## NaCl-type strontium monoxide, biaxially strained by -2% in the (001) plane
rigid-ion Morse (force field) results
atomic volume: 16.5 Å3/atom
lab value: unstrained SrO (Fm-3m): volume 17.01 Å³/atom (diffraction)

## zinc-blende beryllium selenide, at 20 GPa
DFT-PBEsol results
Poisson's ratio (Hill): 0.315
speed of sound (longitudinal, polycrystalline): 6.765 km s⁻¹
polycrystalline transverse sound velocity: 3.517 km s⁻¹
elastic-constant Debye temperature TD: 484.7 K

## LuBi2O4Cl in P4/mmm
DFT-PBEsol results
remark: without LO-TO splitting
top zone-centre optical mode: 542 1/cm

## rhombohedral ZnSiN₂ (zinc silicon nitride) in R3̄m
DFT-PBEsol results
formation enthalpy: -0.52 eV per atom

## hexagonal AgAl in P6₃/mmc
DFT-r2SCAN results
atomic volume: 16.5 Å3/atom
lab value: AgAl (R-3m): volume 17.18 Å³/atom (diffraction)

## rhombohedral ScInN₂ in R3̄m
PET-MAD-S 1.6 (machine-learned potential) results
bulk modulus K: 194 GPa

## Ruddlesden-Popper Sr2TiO4 in I4/mmm, at 2 GPa
PET-OMAD-S (machine-learned potential) results
atomic volume: 13.2 Å3/atom
lab value: Sr2TiO4 (I4/mmm) at ambient pressure: volume 13.58 Å³/atom (diffraction)

## rhombohedral CaCAs₂ in R3̄m
DFT-r2SCAN results
elastic modulus C11: 32.19 GPa
elastic modulus C12: 22.64 GPa
elastic modulus C13: 25.85 GPa
elastic modulus C33: 71.88 GPa
elastic modulus C44: -2.45 GPa

## rhombohedral lanthanum aluminium oxide
DFT-PBE results
remark: doubtful
hole eff. mass (directional harmonic avg.): 1.665 m_e

## wurtzite aluminium nitride, (0001) biaxial strain, ε∥ = +2.4%, ε⊥ = 0
revPBE results
computed minimum direct band gap: 3.632 eV
lab value: unstrained AlN (2H, P63mc): band gap 6.05 eV (direct)

## TiP-type zirconium monoarsenide in P6₃/mmc, biaxially strained by -1% in the (0001) plane
PET-MAD-S 1.6 (machine-learned potential) results
atomic volume: 20.4 Å3/atom
lab value: unstrained ZrAs (P63/mmc): volume 20.16 Å³/atom (diffraction)

## beta-Sn in I41/amd, +4.5% biaxial strain in the (001) plane
GFN1-xTB (tight binding) results
strain energy: 65.72 meV per atom
average in-plane stress (σxx + σyy)/2 (tensile > 0): 9.604 GPa